formula; symmetry; functional; remark; cell volume per atom [A^3/atom]; observed
monoclinic tungstia; P21/c, No. 14; B3LYP; -; 14.2; volume 13.22 Å³/atom (diffraction)
orthorhombic dirhodium trisulfide; Pbcn, No. 60; optB86b-vdW; -; 15.7; volume 15.54 Å³/atom (diffraction)
monoclinic KSb; P21/c, No. 14; vdW-DF2; -; 41.0; volume 37.39 Å³/atom (diffraction)
olivine dicobalt silicate; -; optB86b-vdW; -; 10.3; volume 10.56 Å³/atom (300 K, diffraction)
hauerite (manganese disulphide); -; HSEsol; -; 18.3; volume 18.76 Å³/atom (diffraction)
cubic Laves phase NdIr2; -; PBE; -; 18.9; volume 18.33 Å³/atom (diffraction)
demicheleite-(Br) (bismuth thiobromide); Pnma, No. 62; HSEsol; -; 27.1; volume 26.00 Å³/atom (diffraction)
beta-pyrochlore KOs2O6; -; PBE0; -; 14.2; volume 14.25 Å³/atom (diffraction)
orthorhombic tritantalum pentanitride; Cmcm, No. 63; PBE+D3; -; 12.8; volume 12.73 Å³/atom (diffraction)
rock salt baria; -; PET-OMATPES (a learned potential that was trained on r2SCAN), at its own relaxed structure and not DFT's; -; 21.2; -
tetragonal zirconium silicon sulfide; P4/nmm, No. 129; revPBE; -; 17.4; volume 16.95 Å³/atom (diffraction)
Ba2InSbSe5; Cmc21; r2SCAN; -; 30.6; volume 29.56 Å³/atom (153 K, diffraction)
hcp rhenium; P63/mmc, No. 194; LDA; -; 14.3; volume 14.71 Å³/atom (diffraction)
monoclinic sodium trihydrogen selenite; P21/c, No. 14; BEEF-vdW; -; 13.5; -
brannerite-type MgV2O6; C2/m; PBE; it relaxed far from the starting structure; 13.8; volume 11.28 Å³/atom (diffraction)
monoclinic dilead trioxide; P21/c, No. 14; B3LYP; -; 16.3; volume 15.28 Å³/atom (diffraction)
monoclinic copper monoxide; C2/c, No. 15; r2SCAN; -; 10.8; volume 10.13 Å³/atom (diffraction)
hexagonal terbium diboride; P6/mmm, No. 191; r2SCAN; -; 12.3; volume 12.20 Å³/atom (diffraction)
CsCl-type IrAl; -; PET-OMATPES (a learned potential that was trained on r2SCAN), at its own relaxed structure and not DFT's; -; 13.4; -
3R-silver gallate; -; LDA; -; 11.5; AgGaO2 (Pna21): volume 13.59 Å³/atom (293 K, diffraction)
cubic nickel; Fm-3m, No. 225; optB88-vdW; -; 10.8; volume 10.94 Å³/atom (diffraction)
zinc blende cadmium monosulfide; -; rev-vdW-DF2; -; 25.4; volume 24.81 Å³/atom (diffraction)
Ti2SnC MAX phase; P63/mmc; RPBE; -; 15.4; -
monoclinic cobalt diphosphide; P21/c, No. 14; LDA; -; 12.4; -